Computed values

With HSE06 hybrid DFT, we obtain for a bismuth substitutional on vanadium in tetragonal LaVO4 (1 in 6) a calculated maximum gap around the Fermi energy of 3.430 eV and a calculated occupied-unoccupied gap of 3.430 eV. When undoped LaVO4 (monoclinic monazite, P21/c) is measured, the band gap is 3.5 eV (powder). With r2SCAN meta-GGA, we obtain for the NbMo2Pt(110) surface (Ama2) (10.2 Å film) an average nearest-neighbor distance of 2.545 Å, a slab thickness d between the centres of the outermost atoms of 8.668 Å and a shortest interatomic distance of 2.433 Å. With DFT (PBEsol), we obtain for the ordered Mg0.2Cd0.8Se(010) surface (Cm) (8.6 Å film) a calculated direct band gap of 1.602 eV. With HSE06 hybrid DFT, we obtain for Bi substituting for Ge (site 1 of 3) in ZrTiNi2Ge4 (P4mm) (1 in 16) a near-Fermi-level density of states (DOS, window half-width ≈ 0.4 eV) of 0.484 states/eV per atom.